Computed values

Al2GaN3 (space group I4/mmm, no. 139) by rSCAN -> calculated direct band gap 4.108 eV; vs measured: Al2GaN3 (alloy, P63mc): band gap = 4.87 eV (film, optical transmittance and reflectance)
MoV2O8 (space group Cmm2, no. 35), uniaxial strain ∥ [100]: +1% by DD-r²SCANH -> calculated direct band gap 3.021 eV
SnSrBr6 (space group Fm-3m, no. 225) by DD-RSH-CAM -> calculated direct band gap 3.651 eV
Na2GeBr2Cl2 (space group Cmmm, no. 65), uniaxial strain ∥ [010]: +2% by PBE0 -> calculated direct band gap 4.563 eV